InGa3AsSb3 (space group Cm), neutral Ga vacancy (next to 3 As, 1 Ga, 1 In and 1 Sb), 32-atom cell; r2SCAN meta-GGA; average outward displacement of the defect's nearest neighbors: 0.121 Å; maximum host-atom displacement: 0.411 Å
Pb5Sn2S5Se2 (space group Cm), neutral S vacancy (site 5 of 5), 42-atom cell, from the pure elements; DFT (PBEsol); E_f: 2.06 eV
Cd3PI3 (space group Pm), As substituting for P, 1 in 4; HSE06 hybrid DFT; calculated widest gap in the density of states around EF: 2.075 eV; calculated occupied-unoccupied gap: 2.075 eV
La2Pd2In (space group P4/mbm), (100) surface, 3.9 Å film; HSE06 hybrid DFT; work function: 2.57 eV
Ag4Zn (space group C2/m, No. 12), Mg-for-Zn substitution (MgZn), 1 in 7; HSE06 hybrid DFT; substitution energy: -0.42 eV
Ta3Ti2V2C7 (space group R-3m, No. 166), F-for-C substitution (F(C)) (next to 6 Ta), 4.76% F; r2SCAN meta-GGA; unit cell dimension a: 3.101 Å; lattice constant c: 52.36 Å; mean distance between the dopant and its 6 nearest neighbours: 2.431 Å; ΔV_atom/V_atom: 1.410 %
CsCu5Se3 (space group Pmma, No. 51); SevenNet-l3i5 (machine-learned potential); V/N: 20.9 Å³ per atom [observed: volume 20.49 Å³/atom (300 K, diffraction)]
Ga2BAs2Sb (space group Imm2), (100) surface, 5.8 Å film; DFT (PBEsol); electron affinity χ: 4.96 eV
Mo2CrRuN4 (space group P-3m1), Cl substituting for N (next to 3 Mo and 3 Ru), 1 in 16; DFT (PBEsol); D(E) averaged from about 0.4 eV below to about 0.4 eV above EF: 0.629 states/eV per atom; degree of spin polarisation around EF: -0.39 %; M_tot per cell: 0.364 μ_B; maximum atom-resolved spin moment: 1.309 μ_B
Sc4C2F (space group R-3m, No. 166), neutral missing Sc atom (VSc) (6-fold site), 28-atom cell; r2SCAN meta-GGA; D(E) averaged from about 0.4 eV below to about 0.4 eV above EF: 0.434 states/eV per atom
TiTaSb (space group I4/mmm, No. 139); OFR2 (remark: doubtful: it includes the strain energy of another functional's geometry); formation energy from the elements: -0.35 eV atom⁻¹
ZrGe (zirconium monogermanide) (space group Cmcm, No. 63), neutral C in an interstitial position (C(i)), 24-atom cell; HSE06 hybrid DFT; D(E) averaged from about 0.4 eV below to about 0.4 eV above EF: 0.314 states/eV per atom
LiLuS2 (space group R-3m, No. 166); HISS; incompressibility: 55 GPa
MnFe6CoB4 (space group Cmm2, No. 35), neutral Mn-on-B antisite defect (MnB) (next to 2 B, 2 Co, 4 Fe and 2 Mn), 36-atom cell; DFT (PBEsol) (remark: doubtful); D(E) averaged from about 0.4 eV below to about 0.4 eV above EF: 0.982 states/eV per atom; degree of spin polarisation around EF: 2.96 %; M_tot per cell: 30.3 μ_B; maximum atom-resolved spin moment: 1.785 μ_B
Y6GaSb2 (space group P31m, No. 157); r2SCAN meta-GGA; D(E) averaged from about 0.4 eV below to about 0.4 eV above EF: 1.226 states/eV per atom
W2Mo8AlNi (space group P-1); r2SCAN meta-GGA; mass density: 11.08 g/cm3; average nearest-neighbor distance: 2.670 Å; unit cell dimension a: 5.130 Å; lattice parameter b: 6.310 Å; lattice constant c: 6.803 Å; average distance between Al and its 14 nearest neighbours: 2.887 Å
Zr5C3N2 (space group R-3m, No. 166), neutral missing N atom (VN), 40-atom cell, from the pure elements; r2SCAN meta-GGA; E_f: 3.48 eV
InAl2P2Sb (space group Imm2, No. 44); mTASK; hole effective mass (harmonic mean over directions): 0.336 mₑ
MgZrNb2O8 (space group P2, No. 3), neutral missing O atom (VO) (site 3 of 4), 48-atom cell; DFT (PBEsol); maximum atom-resolved spin moment: 0.312 μ_B
Mn5ZnGa4 (space group P4/mmm, No. 123), Ge-for-Ga substitution (GeGa) (site 1 of 2), 25% Ge; DFT (PBEsol); unit cell dimension a: 2.687 Å; lattice constant c: 17.62 Å; mean distance between the dopant and its 12 nearest neighbours: 2.609 Å; ΔV_atom/V_atom: 0.191 %
BaPdSnSi2 (space group I4mm); r2SCAN meta-GGA; D(E) averaged from about 0.4 eV below to about 0.4 eV above EF: 0.330 states/eV per atom
Rb4Al3InGa2 (space group Imm2); r2SCAN meta-GGA; excess enthalpy over a mechanical mixture of Imm2 Rb4Al5In and Imm2 Rb4InGa5: -22.69 meV atom⁻¹
Ge8SnSi (space group Cm); LAK (remark: doubtful: it includes the strain energy of another functional's geometry); excess enthalpy over a mechanical mixture of C2/m Ge4Si and C2/m Ge4Sn: 13.48 meV atom⁻¹
(100)-oriented Ag2H2F5 surface (space group Immm, No. 71), 3.5 Å film; DFT-LDA; D(E) averaged from about 0.2 eV below to about 0.2 eV above EF: 0.378 states/eV per atom
Ba2Pt3PdZn4 (space group P-4m2, No. 115), neutral H in an interstitial position (H(i)), 30-atom cell, from the pure elements; DFT (PBEsol); E_f: 0.11 eV
Ti2TaB6 (space group P6/mmm, No. 191), P-for-B substitution (PB), 1 in 18; DFT (PBEsol); D(E) averaged from about 0.4 eV below to about 0.4 eV above EF: 0.271 states/eV per atom
Mg7Zn2Al2 (space group C2/m), (100) surface, 10.6 Å film; MACE-MPA-0 (machine-learned potential); surface formation energy: 0.77 J m⁻²
Ba5Ta4O15 (space group P-3m1, No. 164); optB88-vdW (remark: doubtful: it includes the strain energy of another functional's geometry); formation energy from the elements: -3.38 eV atom⁻¹
AlB2-type zirconium diboride, La-for-Zr substitution (LaZr), 1 in 8; r2SCAN meta-GGA; substitution energy: 4.12 eV
FeOsAl4 (space group Pmc2_1, No. 26); PBEsol+DMFT; highest long-lived on-site d-electron moment in the paramagnetic (PM) phase: 0.485 μ_B; maximum equal-time d-shell moment: 1.734 μ_B; quasiparticle mass enhancement 1/Z: 1.447
LiAuH2 (space group R-3m), (11-20) surface, 11.0 Å film; HSE06 hybrid DFT; calculated VBM–CBM gap: 1.60 eV
(100)-oriented BaCdAsF surface (space group P4/nmm, No. 129), 10.9 Å film; DFT-LDA; E_vac − E_VBM: 3.81 eV